GaAl3N2As2 [P3m1] was studied in PET-OMat-S (machine-learned potential), where its volume equals 17 Å³ per atom.

Within PBEsol, Ba2SrSeO6 [Fm-3m] is found to have a volume of 15 Å³ per atom.

V5W4 [P-3m1] was studied in r2SCAN+SOC, where its volume equals 14 Å³ per atom.

As measured, unstrained AlAs (F-43m) has a volume of 22.67 Å³/atom (diffraction). Within GFN1-xTB (tight binding), NiAs-type AlAs [P63/mmc] (+1% uniaxial strain along [0001]) (remark: doubtful: it relaxed to a cell whose proportions differ from the given one's by over 8%) is found to have a volume of 17 Å³ per atom.

Within PBEsol, Pb3CdSnS5 [R3m] ([0001] axis strained uniaxially by -0.5%) is found to have a volume of 24 Å³ per atom.

Within SevenNet-l3i5 (machine-learned potential), Cs4OCl2 [I4/mmm] is found to have a volume of 41 Å³ per atom.

AlGa2B6 [R-3m] was studied in r²SCAN, where its volume equals 9 Å³ per atom.

Within PET-MAD-S 1.6 (machine-learned potential), ZrTiC [Pmmn] is found to have a volume of 15 Å³ per atom.

Within LDA, Sc3Zn2Ga [P-3m1] is found to have a volume of 17 Å³ per atom.

In experiments on WAlO4 (C2/m), the volume is 9.78 Å³/atom (diffraction). Within PBEsol, WAlO4 [C2/m] is found to have a volume of 10 Å³ per atom.

Experiment gives Sr (Fm-3m) a volume of 56.32 Å³/atom (diffraction). Within PBEsol, hexagonal close-packed Sr is found to have a volume of 52 Å³ per atom.

In experiments on unstrained Si (Fd-3m), the volume is 20.02 Å³/atom (diffraction). hexagonal diamond Si [P63/mmc] (-0.75% biaxial strain in the (0001) plane) was studied in PET-OMat-S (machine-learned potential), where its volume equals 20 Å³ per atom.

Within HSE06, YAu4Ag2 [I4/mmm] is found to have a volume of 20 Å³ per atom.

RbLaSnBr6 [P312] ((11-20) in-plane biaxial strain of +2%) was studied in PBEsol, where its volume equals 41 Å³ per atom.

Within LDA, In3GaP2Sb2 [C2/m] is found to have a volume of 22 Å³ per atom.

Ge3Si [P-4m2] (external pressure of 8 GPa) was studied in PBEsol, where its volume equals 20 Å³ per atom.

Within PET-OMAD-S (machine-learned potential), In4PTe3 [Pm-3m] is found to have a volume of 27 Å³ per atom.

Measurements on Pt3Ge2 (Pnma) find a volume of 15.83 Å³/atom (diffraction). Within optB88-vdW, Pt3Ge2 [P-3m1] is found to have a volume of 18 Å³ per atom.

Mg5ZnSSe2Te3 [Pm] was studied in PBEsol, where its volume equals 28 Å³ per atom.

Within OFR2, Zr6PtBi2 [P-62m] is found to have a volume of 22 Å³ per atom.

Au2N2C2SO [Pm] (+3% biaxial strain in the (001) plane) was studied in rVV10, where its volume equals 19 Å³ per atom.

half-Heusler YNiBi (external pressure of 4 GPa) was studied in PET-MAD-S 1.6 (machine-learned potential), where its volume equals 21 Å³ per atom.

Ta4Cr3 [P6/mmm] ([0001] axis strained uniaxially by +3.6%) was studied in PBEsol, where its volume equals 15 Å³ per atom.

Hf4InC2Se [P-6m2] was studied in PET-OMAD-S (machine-learned potential), where its volume equals 16 Å³ per atom.

Within r2SCAN+D3(BJ), TiGeSn2S4Se4 [P1] is found to have a volume of 23 Å³ per atom.

TeCl3 [Cm] was studied in rVV10, where its volume equals 29 Å³ per atom.

Ru3NbN4 [Pm-3m] was studied in GAM (remark: doubtful), where its volume equals 10 Å³ per atom.

Al2CO [R-3m] was studied in PBEsol, where its volume equals 10 Å³ per atom.

Within r²SCAN, Na2AgTlBr2Cl4 [P1] is found to have a volume of 27 Å³ per atom.

Within r2SCAN+SOC, Cu3Al [R-3m] is found to have a volume of 12 Å³ per atom.

Experimentally, unstrained SrSiO3 (C2/c) has a volume of 14.92 Å³/atom (293 K, diffraction). Within r²SCAN, cubic perovskite SrSiO3 ([110] axis strained uniaxially by -2.4%) is found to have a volume of 10 Å³ per atom.

Within r²SCAN, SrPdO3 [Cmcm] is found to have a volume of 12 Å³ per atom.